## Ga2PBi (space group I-42d), (110) surface, 8.3 Å film
PBEsol results
E_vac − E_VBM: 4.6 eV

## ZrMoSeTe3 (space group P3m1), neutral Zr on the Mo site, 24 atoms/cell
r2SCAN+SOC results
D(E) averaged from about 0.4 eV below to about 0.4 eV above EF: 0.542 states/eV per atom

## CaCuSn (space group Pnma), Sn-site Pb, 1/8 substitution
MACE-MPA-0 (machine-learned potential) results
substitution energy: 0.5 eV

## Co2AlSi2 (space group P-3m1), Si-site Sb, 1/18 substitution
PET-MAD-S 1.6 (machine-learned potential) results
substitution energy: 1.8 eV

## alpha-germanium selenide, Se-site S, 1/16 substitution
LDA results
remark: doubtful: it relaxed to a cell whose proportions differ from the given one's by over 8%
calculated widest gap in the density of states around EF: 0.287 eV
calculated HOMO-LUMO energy gap ΔEHL: 0.287 eV
expt.: undoped GeSe (Pnma): band gap 1.0 eV (single crystal, optical absorption)

## Mg2NiCu3 (space group R-3m), neutral Mg vacancy, 24-atom supercell, referenced to the pure elements
rMS-RPBEl results
remark: doubtful: it includes the strain energy of another functional's geometry
ΔEf: 1.9 eV

## TiRhCuAl (space group F-43m), Al-site Si, 1/8 substitution
rev-vdW-DF2 results
remark: doubtful: it includes the strain energy of another functional's geometry
substitution energy: 0.3 eV

## Nb6CuAs2 (space group P-62m)
PBEsol results
mass density: 8.682 g/cm³
average nearest-neighbor distance: 2.604 Å
unit cell dimension a: 6.950 Å
c: 3.524 Å
mean bond length at the As site for 9-fold coordination: 2.709 Å

## W2Mo2SSe7 (space group P3m1), W-site Fe (site 2 of 2), 1/6 substitution
rev-vdW-DF2 results
net spin magnetization integrated over the cell: 2 μ_B
maximum local spin moment: 1.322 μ_B

## Ba2N2F (010) (space group C2/c), 6.2 Å thick film
BLYP results
work function φ: 0.2 eV

## InAl3N3P (space group Pm), P-site As, 1/4 substitution
r2SCAN results
unit cell dimension a: 5.600 Å
lattice constant b: 3.370 Å
c: 5.859 Å
average distance from the dopant site to its 4 nearest neighbors: 2.349 Å
volume change per atom: 0.726 %

## CaScTiPt2 (space group I-4m2)
r2SCAN results
D(E) averaged from about 0.4 eV below to about 0.4 eV above EF: 0.734 states/eV per atom

## CaPdAu (space group C2/m), neutral Pd vacancy, 36-atom supercell, referenced to the pure elements
r2SCAN results
ΔEf: 1.7 eV

## Bi5SbTe9 (space group P3m1), Sn substituting for Bi (site 4 of 5), 1 in 15
r2SCAN-L results
remark: doubtful: it includes the strain energy of another functional's geometry
substitution energy: 0.4 eV

## layered perovskite strontium orthotitanate, Sr-site Er, 1/10 substitution
SevenNet-0 (machine-learned potential) results
substitution energy: -0.9 eV

## Sr2NbO4 (space group I4/mmm)
HSE06 results
remark: doubtful: it includes the strain energy of another functional's geometry
formation energy: -2.8 eV per atom